Within DFT-r2SCAN, monoclinic InGaAl₄P₂As₄ (Cm) is found to have a lowest optical phonon frequency at Γ (imaginary shown as negative) of 70.32 cm⁻¹, a relative permittivity εr (electronic contribution, averaged over directions) of 8.760 and a long-wavelength index of refraction (isotropic average) of 2.960.

NaLiTeO4 (I-4) was studied in DFT-PBEsol (remark: doubtful: two programs disagree under PBEsol), where its ΔHf equals -1.38 eV/atom.

rhombohedral BiInF₆ (R3̄) was studied in DFT-PBEsol (remark: doubtful), where its directionally averaged hole effective mass (harmonic mean) equals 1.226 m_e.

Within DFT-PBEsol, monoclinic K₂Tl₃InBr₆ (C2) (biaxially strained by +0.5% in the (001) plane) (remark: without LO-TO splitting) is found to have a highest-frequency Γ mode without LO–TO splitting of 122 cm⁻¹.

Within DFT-PBEsol, rhombohedral ordered Sc₀.₅In₀.₂₅Al₀.₂₅N (R3m) is found to have a CBM effective mass of 0.43 m_e.

RbMg4Sb3 (P4/mmm) (at 4 GPa) was studied in optB86b-vdW, where its computed bandgap energy equals 0.43 eV.

Li2AlRhO4 (P2/m) was studied in DFT-PBEsol, where its bulk modulus B equals 140 GPa.

Within DFT-PBEsol, tetragonal AgZnBiO₄ (I4̄) (remark: without LO-TO splitting) is found to have a highest-frequency Γ mode without LO–TO splitting of 535 cm⁻¹.

Within DFT-r2SCAN, orthorhombic ordered Al₀.₇₅In₀.₂₅P₀.₂₅As₀.₂₅Sb₀.₅ (Amm2) (at the lattice parameters of Al₃GaPAsSb₂) is found to have a mean NN distance of 2.472 Å and a mean In-site bond distance (CN = 4) of 2.625 Å.

tetragonal MgLa₃Y₂ (P4/mmm) was studied in SevenNet-0 (machine-learned potential), where its elastic stiffness coefficient c44 equals 5.30 GPa, its Poisson's ratio (Voigt–Reuss–Hill average) equals 0.429, its polycrystalline longitudinal sound velocity equals 2.699 km s⁻¹, its transverse acoustic velocity vT in polycrystalline form equals 0.950 km s⁻¹ and its elastic-constant Debye temperature TD equals 99.60 K.

tetragonal Mg₂CuGaSe₄ (I4̄2m) (ε = +2.4% along [110], all other strain components zero) was studied in DFT-PBEsol (remark: without LO-TO splitting), where its highest-frequency Γ mode without LO–TO splitting equals 290 cm⁻¹.

rhombohedral In₄Al₃P₄Bi₃ (R3m) was studied in DFT-PBEsol, where its lowest optical phonon frequency at Γ (imaginary shown as negative) equals 17.34 cm⁻¹.

Within PET-OMat-S (machine-learned potential), tetragonal Na₃CuCl₄ (I4̄2m) is found to have a bulk modulus B of 23 GPa.

tetragonal MoPt₂Co (P4/mmm) was studied in DFT-HSE06, where its elastic-constant Debye temperature TD equals 383.7 K.

hexagonal VIrCo (P6₃/mmc) (biaxially strained by +1.5% in the (0001) plane) was studied in DFT-r2SCAN, where its lattice strain Δd/d0 of the (0001) planes equals -0.787 %.

Within DFT-PBEsol, orthorhombic Ta₄ZrNbW₂Co₄ (Amm2) (biaxially strained by +0.75% in the (001) plane) is found to have a near-Fermi-level density of states (DOS, window half-width ≈ 0.4 eV) of 0.940 states/eV per atom, a total energy per atom referenced to zero strain of 1.610 meV per atom and a ⟨σ∥⟩ (tension positive) of 2.236 GPa.

Within DFT (LDA), stannite-type Cu₂ZnGeS₄ is found to have a lowest optical phonon frequency at Γ (imaginary shown as negative) of 82.89 cm⁻¹.

tetragonal Nb₅Ni (P4/mmm) was studied in DFT-HSE06, where its ΔHf equals 0.01 eV/atom.

Within HISS+SOC, monoclinic MgBi₂O₆ (C2/m) is found to have a computed direct band gap of 2.676 eV. When MgBi2O6 (trirutile, P42/mnm) is measured, the band gap is 1.61 eV.

Within DD-RSH-CAM, tetragonal ordered Cs₁.₅Rb₀.₅N₃Cl (P4) is found to have a computed direct band gap of 7.257 eV.

Within rVV10, monoclinic Ca₂PbBr₆ (C2/m) (biaxially strained by -1.2% in the (001) plane) (remark: without LO-TO splitting) is found to have a highest-frequency Γ mode without LO–TO splitting of 226 cm⁻¹.

ZrAl2Ge (I4/mmm) was studied in MS-PBEl, where its near-Fermi-level density of states (DOS, window half-width ≈ 0.2 eV) equals 0.401 states/eV per atom and its mean Fermi velocity ⟨vF⟩ equals 5.225 10⁵ m/s.

Within DFT-PBEsol, orthorhombic WTiSi (Pmmn) is found to have a computed bandgap energy of 0.00 eV.

Within DFT-HSE06, CdHg3Zn4S8 (P3m1) is found to have a computed bandgap energy of 1.27 eV.

Within PET-MAD-S 1.6 (machine-learned potential), Be2Zn4S2Te3Se (C2) is found to have a polycrystalline shear modulus in the Voigt-Reuss-Hill approximation of 34.53 GPa, a polycrystalline Young's modulus (Hill) of 87.23 GPa, a max. Γ phonon freq. (computed cell) of 497.5 cm⁻¹, a mixing enthalpy with respect to Imm2 BeZn₂SSe₂ and Imm2 BeZn₂STe₂ of 6.756 meV per atom, a Poisson's ratio (Voigt–Reuss–Hill average) of 0.263 and a polycrystalline longitudinal sound velocity of 4.644 km s⁻¹.

Within DFT-r2SCAN, argutite (GeO₂) (biaxially strained by -1.5% in the (110) plane) (remark: without LO-TO splitting) is found to have a highest-frequency Γ mode without LO–TO splitting of 890 cm⁻¹. In experiments on unstrained GeO2 (rutile, P42/mnm), the highest zone-centre phonon is 870 cm⁻¹ (single crystal, nonpolarized backscattering Raman).

CdZn2Te3 (Cc) (-0.75% biaxial strain in the (001) plane) was studied in DFT-r2SCAN, where its cell length a equals 7.602 Å, its unit cell dimension b equals 13.20 Å, its c lattice constant equals 7.671 Å, its theoretical density equals 5.713 g/cm^3, its mean NN distance equals 2.666 Å and its min. Te–1NN distance equals 2.630 Å.

tetragonal BaMn₂Bi₂ (I4/mmm) (at a pressure of 2 GPa) was studied in DFT-PBEsol, where its magnetic moment per atom equals 0.00 μB/atom.

Within DFT-HSE06, YScNi4Ga2 (P-6m2) is found to have a ΔHf of -0.60 eV/atom.

trigonal HfZr₂S₆ (P3̄1m) was studied in r2SCAN+D3(BJ), where its V/N equals 22.5 Å³/atom.

Ir4In4AlB (C2/m) was studied in r2SCAN+D3(BJ), where its computed bandgap energy equals 0.00 eV.

Hf4AlC2Te (P-6m2) was studied in MACE-MPA-0 (machine-learned potential), where its ΔHf equals -0.80 eV/atom.